First-principles data

L12 NbRu3
functional: PBE
remark: without LO-TO splitting
highest phonon wavenumber at q = 0 (without LO–TO splitting): 197 cm-1

ZrO2 in P42/nmc, +2.4% biaxial strain in the (001) plane
functional: PET-OMAD-S (machine-learned potential)
remark: without LO-TO splitting
highest phonon wavenumber at q = 0 (without LO–TO splitting): 617 cm-1
expt.: unstrained ZrO2 (tetragonal, P42/nmc): highest zone-centre phonon 648 cm⁻¹ (powder, Raman spectroscopy)

fluorite-type PtGa2, (001) biaxial strain, ε∥ = +1.6%, ε⊥ = 0
functional: PBE
remark: without LO-TO splitting
highest phonon wavenumber at q = 0 (without LO–TO splitting): 156 cm-1

Ba2TiSnO6 in Fm-3m, no. 225
functional: PBE
remark: without LO-TO splitting
highest phonon wavenumber at q = 0 (without LO–TO splitting): 707 cm-1

K4BiAsCl12 in R-3m, no. 166
functional: MACE-MPA-0 (machine-learned potential)
remark: without LO-TO splitting
highest phonon wavenumber at q = 0 (without LO–TO splitting): 329 cm-1

B1 scandium nitride, under biaxial strain of -3% in the (001) plane
functional: LDA
remark: without LO-TO splitting
highest phonon wavenumber at q = 0 (without LO–TO splitting): 415 cm-1
expt.: ScN (Fm-3m): highest zone-centre phonon 340.7 cm⁻¹ (film, spectroscopic ellipsometry)

PtGe2 in Pnnm
functional: PET-OMAD-S (machine-learned potential)
remark: without LO-TO splitting
highest phonon wavenumber at q = 0 (without LO–TO splitting): 234 cm-1

Ca2SbTaO6 in I4/m, no. 87
functional: PET-OMat-S (machine-learned potential)
remark: without LO-TO splitting
highest phonon wavenumber at q = 0 (without LO–TO splitting): 763 cm-1